{"formula": "La₂C", "sg": "#123", "xc": "PBEsol", "calculated band gap [eV]": 0.00}
{"formula": "ordered In₀.₂₅Al₀.₇₅N", "sg": "#6", "case": "+2% biaxial strain in (010), no Poisson relaxation", "xc": "MGGAC", "calculated band gap [eV]": 2.59}
{"formula": "Mg₂ZrCu", "sg": "#139", "xc": "r²SCAN-L", "calculated band gap [eV]": 0.00}
{"formula": "NaP3", "sg": "R-3m", "xc": "PBEsol", "calculated band gap [eV]": 0.77}
{"formula": "Th₃N₄", "sg": "#166", "xc": "HSE06", "calculated band gap [eV]": 2.33, "lab value": "band gap = 1.7 eV"}
{"formula": "Cu2B2Te3S", "sg": "C2", "xc": "HSE06", "calculated band gap [eV]": 1.63}
{"formula": "LaAuInGa₂", "sg": "#44", "xc": "r²SCAN", "calculated band gap [eV]": 0.00}
{"formula": "Ag₂In", "sg": "#63", "xc": "HISS", "calculated band gap [eV]": 0.00}
{"formula": "Mg2Ga2Se3Te2", "sg": "P-3m1", "case": "on the lattice of Mg2Al2Se3Te2", "xc": "B1WC", "calculated band gap [eV]": 1.86}
{"formula": "HfRuCuSi2", "sg": "I-4m2", "case": "+2.25% biaxial strain in the (001) plane", "xc": "SCAN", "calculated band gap [eV]": 0.00}
{"formula": "Rb2HfBr4I2", "sg": "C2/m", "case": "+2.4% uniaxial strain along [010], other dimensions held", "xc": "HSE06", "calculated band gap [eV]": 3.84}
{"formula": "Ta₆C₅", "sg": "#12", "case": "+2% biaxial strain in (001), no Poisson relaxation", "xc": "r²SCAN+SOC", "calculated band gap [eV]": 0.00}
{"formula": "Sr₂ZnSbBi", "sg": "#59", "xc": "M06-SX", "calculated band gap [eV]": 0.33}
{"formula": "Ca₂CuNi₂", "sg": "#71", "xc": "HSE06", "calculated band gap [eV]": 0.00}
{"formula": "NaTaN₂", "sg": "#122", "xc": "PBE0-1/3", "calculated band gap [eV]": 5.05}
{"formula": "Zr₃RuPd₂Al₃", "sg": "#189", "xc": "HSE06", "calculated band gap [eV]": 0.00}
{"formula": "Y3GaSe2", "sg": "Immm", "case": "-2% biaxial strain in the (001) plane", "xc": "PBEsol", "calculated band gap [eV]": 0.00}
{"formula": "Cs2KAlCl6", "sg": "Fm-3m", "xc": "RS-DDH", "calculated band gap [eV]": 7.88}
{"formula": "ordered In₀.₅Al₀.₅Sb", "sg": "#156", "case": "-2.25% biaxial strain in (0001), no Poisson relaxation", "xc": "evGW0@r²SCAN", "calculated band gap [eV]": 1.21}
{"formula": "Cs₂Mg₄Se₃S", "sg": "#38", "xc": "r²SCAN", "calculated band gap [eV]": 0.00}
{"formula": "CaTe", "sg": "P63/mmc", "xc": "PBEsol", "calculated band gap [eV]": 1.47, "lab value": "CaTe (Fm-3m): optical gap = 4.1 eV"}
{"formula": "Mg2HgZn2Se5", "sg": "R3m", "xc": "rMGGAC", "calculated band gap [eV]": 1.78}
{"formula": "KAg₂BiCl₆", "sg": "#148", "xc": "HSE06", "calculated band gap [eV]": 4.50}
{"formula": "SbS₂", "sg": "#12", "xc": "DD-r²SCANH", "calculated band gap [eV]": 1.32}
{"formula": "2H-WSe₂", "sg": "#194", "xc": "HISS", "calculated band gap [eV]": 1.60, "lab value": "band gap = 1.2 eV (2H)"}
{"formula": "ordered HgSe₀.₂Te₀.₈", "sg": "#160", "xc": "LC-ωPBE", "calculated band gap [eV]": 3.79}
{"formula": "Sc₂TiGaC", "sg": "#123", "xc": "HSE06", "calculated band gap [eV]": 0.00}
{"formula": "In₂Ga₄AlP₇", "sg": "#44", "case": "ε_[100] = +2%, uniaxial", "xc": "optB88-vdW", "calculated band gap [eV]": 1.14}
{"formula": "Al4As3Sb", "sg": "Pmm2", "case": "at 1.5 GPa", "xc": "HSE06", "calculated band gap [eV]": 1.43}
{"formula": "CaMgZn₂In", "sg": "#119", "case": "using the CaMgZn₂Al cell parameters", "xc": "HSE03", "calculated band gap [eV]": 0.00}
{"formula": "CdGa₂GeAs₄", "sg": "#121", "case": "using the CdGa₂SnAs₄ cell parameters", "xc": "HSE06", "calculated band gap [eV]": 0.37}
{"formula": "HfAg5", "sg": "P4/mmm", "case": "+2% biaxial strain in the (001) plane", "xc": "mBEEF", "calculated band gap [eV]": 0.00}